Calculated properties

W₂AgCuAl₈ in No. 149, Nb substitutional on W (Nb_W) (next to 9 Al and 3 Cu), substitution level 1/6 by r²SCAN → lattice parameter along the a axis 4.957 Å, lattice parameter c 8.617 Å, average nearest-neighbor distance at the 12-coordinate dopant site 2.810 Å, per-atom volume change ΔV/V_0 0.728 %
Sr2SnO4 in P42/ncm by GGA-PBEsol → lattice parameter along the a axis 5.790 Å, lattice parameter c 12.35 Å
ZrRhAu in No. 107, Cu substitutional on Rh (Cu_Rh), substitution level 1/9 by r²SCAN → lattice parameter along the a axis 3.454 Å, lattice parameter c 8.822 Å, average nearest-neighbor distance at the 14-coordinate dopant site 3.014 Å, per-atom volume change ΔV/V_0 -0.234 %
Hg₄ZnSe₅ in No. 119 by r²SCAN → lattice parameter along the a axis 4.273 Å, lattice parameter c 30.75 Å
CdAlBiTe in No. 8 by r²SCAN → lattice parameter along the a axis 7.875 Å, b 4.546 Å, lattice parameter c 7.948 Å, theoretical density 5.886 g/cm3, mean distance to the closest neighbouring atom 2.735 Å, mean separation ⟨d⟩ between aluminum and its 4 closest neighbors 2.739 Å
D024 TiPt3 in P63/mmc, Ag substituting for Ti (site 1 of 2), 1 in 8 by r²SCAN → lattice parameter along the a axis 5.553 Å, lattice parameter c 9.079 Å, average nearest-neighbor distance at the 12-coordinate dopant site 2.813 Å, per-atom volume change ΔV/V_0 0.527 %
CrPt₂Pd in No. 123, Co substitutional on Cr (Co_Cr), substitution level 1/8 by r²SCAN → lattice parameter along the a axis 3.893 Å, lattice parameter c 3.882 Å, average nearest-neighbor distance at the 12-coordinate dopant site 2.738 Å, per-atom volume change ΔV/V_0 -0.179 %
Pb₃S₂Se in No. 8 by r²SCAN → lattice parameter along the a axis 16.96 Å, b 4.166 Å, lattice parameter c 10.51 Å
Sc₂CdSe₄ in No. 141, Pb substitutional on Sc (Pb_Sc), substitution level 1/8 by GGA-PBEsol → lattice parameter along the a axis 7.942 Å, lattice parameter c 11.27 Å, average nearest-neighbor distance at the 6-coordinate dopant site 2.888 Å, per-atom volume change ΔV/V_0 2.019 %
Pb₄MgTe₂SSe₂ in No. 107 by HSE → lattice parameter along the a axis 4.417 Å, lattice parameter c 30.76 Å, theoretical density 7.183 g/cm3, mean distance to the closest neighbouring atom 2.849 Å, mean nearest-neighbor distance d_NN(S) 2.802 Å, mean nearest-neighbor distance d_NN(Te) 2.996 Å
wurtzite-stannite Ag₂HgSnS₄, vanadium substitutional on Sn, substitution level 1/4 by r²SCAN → lattice parameter along the a axis 8.013 Å, b 7.155 Å, lattice parameter c 6.766 Å, average nearest-neighbor distance at the 4-coordinate dopant site 2.230 Å, per-atom volume change ΔV/V_0 -2.014 %
tetrataenite (NiFe) by r²SCAN → lattice parameter along the a axis 2.513 Å, lattice parameter c 3.535 Å; vs experiment: a = 2.533, c = 3.582 Å (tetrataenite, tetraauricupride type, primitive tetragonal cell, Z=1)
kesterite CZGS in No. 82, Ta substitutional on Cu (Ta_Cu) (site 1 of 2), substitution level 1/10 by r²SCAN → lattice parameter along the a axis 5.343 Å, lattice parameter c 10.73 Å, average nearest-neighbor distance at the 4-coordinate dopant site 2.332 Å, per-atom volume change ΔV/V_0 3.378 %
ScAuZnIn in No. 216 by r²SCAN → lattice parameter along the a axis 6.666 Å, theoretical density 9.464 g/cm3, mean distance to the closest neighbouring atom 2.887 Å, shortest nearest-neighbor distance 2.887 Å
rock salt indium monotelluride, Ge substitutional on In (Ge_In), substitution level 1/16 by r²SCAN → lattice parameter along the a axis 6.214 Å, average nearest-neighbor distance at the 6-coordinate dopant site 3.047 Å, per-atom volume change ΔV/V_0 -0.649 %
MgZn₄O₅ in No. 160 by r²SCAN → lattice parameter along the a axis 3.226 Å, lattice parameter c 39.44 Å
orthorhombic AGS, Se substitutional on S (Se_S) (site 2 of 2), substitution level 1/16 by HSE → lattice parameter along the a axis 6.704 Å, b 8.096 Å, lattice parameter c 6.500 Å, average nearest-neighbor distance at the 4-coordinate dopant site 2.535 Å, per-atom volume change ΔV/V_0 0.908 %
Sn₂GeSi in No. 40 by r²SCAN → lattice parameter along the a axis 4.274 Å, b 12.16 Å, lattice parameter c 8.626 Å, theoretical density 5.008 g/cm3, mean distance to the closest neighbouring atom 2.547 Å, minimum interatomic distance excluding H atoms 2.471 Å
Ta₃Ni in No. 223, Au substitutional on Ni (Au_Ni), substitution level 1/8 by r²SCAN → lattice parameter along the a axis 5.084 Å, average nearest-neighbor distance at the 12-coordinate dopant site 2.900 Å, per-atom volume change ΔV/V_0 1.163 %
BaCaZn₂Sn₂ in No. 164 by GGA-PBEsol → lattice parameter along the a axis 4.664 Å, lattice parameter c 8.375 Å, theoretical density 5.742 g/cm3, mean distance to the closest neighbouring atom 2.918 Å, shortest nearest-neighbor distance 2.714 Å
CsNiAs in P-1 by r²SCAN → lattice parameter along the a axis 4.100 Å, b 6.746 Å, lattice parameter c 7.173 Å, theoretical density 4.865 g/cm3, mean distance to the closest neighbouring atom 2.683 Å, mean separation ⟨d⟩ between nickel and its 5 closest neighbors 2.362 Å
LiZrMn₂Se₆ in No. 164 by r2SCAN+rVV10 → lattice parameter along the a axis 3.690 Å, lattice parameter c 18.18 Å
AgCu₂PS₄ in No. 31 by HSE → lattice parameter along the a axis 7.696 Å, b 6.323 Å, lattice parameter c 6.213 Å; vs experiment: a = 7.632, b = 6.292, c = 6.176 Å (single crystal, 293 K, single-crystal X-ray diffraction, on the paper's own axes)
delta-Pd₂Al₃, W substitutional on Al (W_Al) (6-fold site), doped with 2.38% tungsten by r²SCAN → lattice parameter along the a axis 4.224 Å, lattice parameter c 5.165 Å, average nearest-neighbor distance at the 6-coordinate dopant site 2.601 Å, per-atom volume change ΔV/V_0 0.424 %
NiCu₈ in No. 139 by r²SCAN → lattice parameter along the a axis 7.555 Å, lattice parameter c 3.573 Å, theoretical density 9.235 g/cm3, mean distance to the closest neighbouring atom 2.505 Å, mean separation ⟨d⟩ between copper and its 12 closest neighbors 2.522 Å
orthorhombic indium monosulfide, Pd substitutional on S (Pd_S), substitution level 1/16 by GGA-PBEsol → lattice parameter along the a axis 4.266 Å, b 10.68 Å, lattice parameter c 3.929 Å, average nearest-neighbor distance at the 3-coordinate dopant site 2.681 Å, per-atom volume change ΔV/V_0 -2.966 %
cadmium diarsenide (CdAs₂) in No. 98, Bi substitutional on Cd (Bi_Cd), substitution level 1/8 by r²SCAN → lattice parameter along the a axis 8.064 Å, lattice parameter c 4.839 Å, average nearest-neighbor distance at the 4-coordinate dopant site 2.925 Å, per-atom volume change ΔV/V_0 3.125 %
HfZr₂TaS₈ in No. 12, P substitutional on S (P_S) (site 3 of 4), substitution level 1/16 by r2SCAN+D3(BJ) → lattice parameter along the a axis 23.89 Å, b 3.574 Å, lattice parameter c 6.213 Å, average nearest-neighbor distance at the 3-coordinate dopant site 2.557 Å, per-atom volume change ΔV/V_0 -1.441 %
Sr₂AgGa in No. 11 by r²SCAN → lattice parameter along the a axis 6.082 Å, b 4.756 Å, lattice parameter c 9.046 Å
Y₂Sc₄AlN₇ in No. 166 by r²SCAN → lattice parameter along the a axis 3.226 Å, lattice parameter c 55.17 Å
Ba₂YSnO₆ in No. 225 by r²SCAN → lattice parameter along the a axis 8.543 Å
Co2Ga3 in P-3m1 by r²SCAN → lattice parameter along the a axis 3.990 Å, lattice parameter c 4.846 Å